First-principles data

- Sb<sub>2</sub>Se<sub>2</sub>Te (R3m, rhombohedral), two-dimensional crystal, 1 layer: HSE theoretical E<sub>g</sub> 1.1 eV
- 1T-HfS<sub>2</sub> (P-3m1, trigonal), two-dimensional crystal, 1 layer: PBE0@PBE theoretical E<sub>g</sub> 2.9 eV; vs lab value: bulk HfS2 (P-3m1): band gap = 2.02 eV (300 K, transmittance and thermoreflectance)
- Al<sub>3</sub>PAs<sub>2</sub> (100) surface (I-4m2, tetragonal), 7.9 Å film: GGA-PBEsol theoretical E<sub>g</sub> 1.1 eV
- rhombohedral Al<sub>4</sub>C<sub>3</sub> (11-20) surface, 8.3 Å film: LAK theoretical E<sub>g</sub> 1.3 eV; vs lab value: bulk Al4C3 (R-3m): band gap = 2.0 eV (approximate value)
- Ag (C2/m), (100) surface, 8.8 Å film: GGA-PBEsol theoretical E<sub>g</sub> 0.0 eV; vs lab value: bulk Ag (phase not stated): band gap = 0 eV (a metal, no gap)
- HfO2 (P42/nmc): GGA-PBEsol theoretical E<sub>g</sub> 4.6 eV; vs lab value: HfO2 (phase not stated): band gap = 5.68 eV
- 4H-SiC (10-10) surface (P6<sub>3</sub>mc, hexagonal), 10.7 Å film, hydrogen-capped: HSE06@PBE theoretical E<sub>g</sub> 3.6 eV; vs lab value: bulk SiC (4H, P63mc): band gap = 3.3 eV (indirect)
- phenacite-type Ge<sub>3</sub>N<sub>4</sub>: PBE0@PBE theoretical E<sub>g</sub> 4.4 eV
- Ru<sub>2</sub>AlGe (P4/mmm, tetragonal): GGA-PBEsol theoretical E<sub>g</sub> 0.0 eV
- clinopyroxene MgGeO3 (C2/c): HSE06@PBE theoretical E<sub>g</sub> 4.2 eV; vs lab value: MgGeO3 (Pbca): optical gap = 5.68 eV (polycrystal, 295 K, diffuse reflectance)
- HfTa<sub>2</sub>C<sub>3</sub> (001) surface (I4/mmm, tetragonal), 13.5 Å film: r²SCAN theoretical E<sub>g</sub> 0.0 eV
- Pb<sub>3</sub>Sn<sub>2</sub>S<sub>5</sub> (C2/m, monoclinic): HSE theoretical E<sub>g</sub> 0.5 eV